With WC, we obtain for RuAl2 in I4/mmm (+1% uniaxial strain along [001]) a cell volume per atom of 14 Å3/atom. Calculations on TiHfAsP in P6₃mc, #186 with hybrid DFT (HSE06) yield a cell volume per atom of 17 Å3/atom. Calculations on Sc₂TeN in P4/mmm, #123 with hybrid DFT (HSE06) yield a cell volume per atom of 19 Å3/atom. Experimentally, MoV2O8 (Cmm2) at ambient pressure has a volume of 13.18 Å³/atom (diffraction). Calculations on MoV₂O₈ in C2/m, #12 (at 4 GPa) with DFT (r2SCAN) yield a cell volume per atom of 12 Å3/atom. With DFT (PBEsol), we obtain for Ga₄Co₄Fe₄NbTa₃ in P4̄3m, #215 (-1.5% biaxial strain in the (111) plane) a cell volume per atom of 12 Å3/atom. Calculations on La2Cu2AlGa5 in Amm2 (+1.2% uniaxial strain along [001]) with DFT (PBEsol) yield a cell volume per atom of 19 Å3/atom. With DFT (PBEsol), we obtain for Mo₄WNb₂ in Fmm2, #42 (+1.2% uniaxial strain along [010]) a cell volume per atom of 16 Å3/atom. In the lab, SnSb (Fm-3m) shows a volume of 28.79 Å³/atom (diffraction). Calculations on rock-salt tin antimonide with hybrid DFT (HSE06) yield a cell volume per atom of 29 Å3/atom. In experiments on unstrained Ca3GeO (Pm-3m), the volume is 21.14 Å³/atom (diffraction). Calculations on cubic antiperovskite Ca₃GeO in Pm3̄m, #221 (+1% biaxial strain in the (001) plane) with PET-OMAD-S (machine-learned potential) yield a cell volume per atom of 21 Å3/atom. With DFT (PBEsol), we obtain for Al₄AgLi₃O₈ in R3̄m, #166 a cell volume per atom of 10 Å3/atom. Calculations on MnTiCl6 in R-3 with DFT (r2SCAN) yield a cell volume per atom of 23 Å3/atom. In the lab, unstrained SnCu3 (Pmmn) shows a volume of 14.05 Å³/atom (diffraction). With DFT (r2SCAN), we obtain for epsilon-SnCu₃ in Pmmn, #59 (+1.2% uniaxial strain along [010]) a cell volume per atom of 14 Å3/atom. As measured, unstrained Pd3Ti (Pm-3m) has a volume of 13.94 Å³/atom (diffraction). Calculations on Pd₃Ti in Pmmn, #59 (+1.5% biaxial strain in the (001) plane) with MEAM (force field) yield a cell volume per atom of 15 Å3/atom. In experiments on unstrained IrTi (P4/mmm), the volume is 15.21 Å³/atom (diffraction). With vdW-DF-cx, we obtain for tetragonal IrTi (-2.4% uniaxial strain along [001]) a cell volume per atom of 15 Å3/atom. Calculations on Ga2SiO5 in Pnma (at 3 GPa) with GFN1-xTB (tight binding) yield a cell volume per atom of 12 Å3/atom. With DFT (r2SCAN), we obtain for Ti₂CeB₂ in I4/mmm, #139 a cell volume per atom of 14 Å3/atom.